Simulation summary

lithium fluoride (P-6m2) by r2SCAN → calculated lowest direct bandgap 9.47 eV; vs measured: LiF (Fm-3m): band gap = 14.2 eV
ThGeF8 (Cmcm) by r2SCAN+rVV10 → calculated lowest direct bandgap 6.32 eV
Bi2PdO4 (P4mm) by HSE06 → calculated lowest direct bandgap 1.73 eV
tin(II) bromide (Pnma) by HSE06 → calculated lowest direct bandgap 3.58 eV; vs measured: band gap = 3.4 eV
LiVN2 (R-3m) by HSE06 → calculated lowest direct bandgap 0.27 eV
AgPtF6 (P-1) by r2SCAN → calculated lowest direct bandgap 0.35 eV
MnFeO3(OH) (Pc) by r2SCAN+U → calculated lowest direct bandgap 1.99 eV
BaMg2In2N4 (C2/m) by r2SCAN → calculated lowest direct bandgap 1.41 eV
beryllium carbonate (Ama2) by HSE06 → calculated lowest direct bandgap 8.00 eV
Ag3NbSe4 (P-43m) by PBE → calculated lowest direct bandgap 1.72 eV
Mg3Sn2P4Po (P1) by r2SCANh → calculated lowest direct bandgap 1.93 eV, ρ_calc 3.99 g cm⁻³, formation energy ΔEcp relative to the most competing phases 47 meV/atom
Si3H3OBr7·H2O (P1) by HSE06 → calculated lowest direct bandgap 5.31 eV
RbPt2Se3 (R-3m) by HSEsol → calculated lowest direct bandgap 1.75 eV, ρ_calc 7.46 g cm⁻³, formation energy ΔEcp relative to the most competing phases -43 meV/atom
AmBO3 (Pnma) by HSE06 → calculated lowest direct bandgap 3.48 eV
post-perovskite sodium nickel fluoride by r2SCAN+rVV10 → calculated lowest direct bandgap 3.42 eV
Li4BaP2 (R-3m) by HSE06 → calculated lowest direct bandgap 2.00 eV
TlSe-type thallium indium ditelluride by HSE06 → calculated lowest direct bandgap 1.21 eV
NaSbTe2 (C2/c) by HSE06 → calculated lowest direct bandgap 0.77 eV; vs measured: NaSbTe2 (alloy, Fm-3m): band gap = 0.47 eV
Ba4Cu3FeO8 (P4_2/mmc) by HSE06 → calculated lowest direct bandgap 2.78 eV
silver indium telluride (P-4m2) by HSE06 → calculated lowest direct bandgap 0.68 eV, ρ_calc 5.81 g cm⁻³, formation energy ΔEcp relative to the most competing phases 11 meV/atom; vs measured: AgInTe2 (I-42d): smallest direct gap = 1.12 eV (300 K, absorption); AgInTe2 (chalcopyrite, I-42d): density = 6.12 g/cm³ (X-ray)
SrAu2O2 (I41/amd) by HSE06 → calculated lowest direct bandgap 2.22 eV
Ca3InP3 (Pnma) by HSEsol → calculated lowest direct bandgap 1.58 eV, ρ_calc 3.32 g cm⁻³, formation energy ΔEcp relative to the most competing phases -9 meV/atom; vs measured: density = 3.25 g/cm³ (orthorhombic, X-ray density)
GaTaF6 (Fm-3m) by PBE0 → calculated lowest direct bandgap 6.46 eV, ρ_calc 3.16 g cm⁻³, formation energy ΔEcp relative to the most competing phases -15 meV/atom
magnesium metasilicate ilmenite by HSE06 → calculated lowest direct bandgap 8.30 eV, ρ_calc 3.82 g cm⁻³, formation energy ΔEcp relative to the most competing phases 108 meV/atom; vs measured: density = 3.795 g/cm³ (ilmenite structure, 298 K); MgSiO3 (enstatite, Pbca): band gap = 8.8 eV (300 K, normal-incidence specular reflectance)
(C4H6O4)(HCl)2 (P-1) by r2SCAN+D4 → calculated lowest direct bandgap 5.81 eV
TaO2Cl2 (Cccm) by HSE06 → calculated lowest direct bandgap 2.26 eV
Cs5Au3Sn2 (P-4) by HSE06 → calculated lowest direct bandgap 0.86 eV
RaPtI6 (R-3) by HSE06 → calculated lowest direct bandgap 1.76 eV
Pb3CdCl8 (R-3m) by HSE06 → calculated lowest direct bandgap 3.80 eV
NaFe4S4 (P2/m) by HSE06 → calculated lowest direct bandgap 0.81 eV
La2Bi4Te7F4 (R-3m) by HSE06 → calculated lowest direct bandgap 1.25 eV
LiTl2ScF6 (P-3m1) by HSE06 → calculated lowest direct bandgap 6.13 eV